Computed values

InAlRbCsO4 (P2/m) by PBEsol => static dielectric constant 46.3
K2CdGeS4 (I-4), on the lattice of K2CdGeSe4 by r2SCAN => static dielectric constant 18.5
MgCN2 (R-3m), +1.5% shear strain between [11-20] and [1-100] by r2SCAN => static dielectric constant 8.1
tetragonal SrHfO3 (I4/mcm) by r2SCAN (remark: doubtful: two programs disagree under PBEsol) => static dielectric constant 34.3 [lab value: SrHfO3 (orthorhombic perovskite, Pnma): static permittivity 26.2 (300 K, parallel-plate capacitance)]
Al3GaInN5 (R3m) by r2SCAN => static dielectric constant 9.4
ordered Sc2Se0.5S2.5 (Pm) by r2SCAN => static dielectric constant 16.1
AlHg2LiSe4 (I-4) by r2SCAN => static dielectric constant 14.2
SrPbF6 (P312) by PBEsol => static dielectric constant 6.3
Ti3Pt3Ge2C (I-4m2) by r2SCAN (remark: doubtful) => static dielectric constant 23.6
CsFr2H3 (I4/mmm) by r2SCAN => static dielectric constant 9.8
Al2ScYO6 (R-3) by r2SCAN => static dielectric constant 15.2
AgYTe2 (P-42_1m) by PBEsol (remark: doubtful) => static dielectric constant 19.0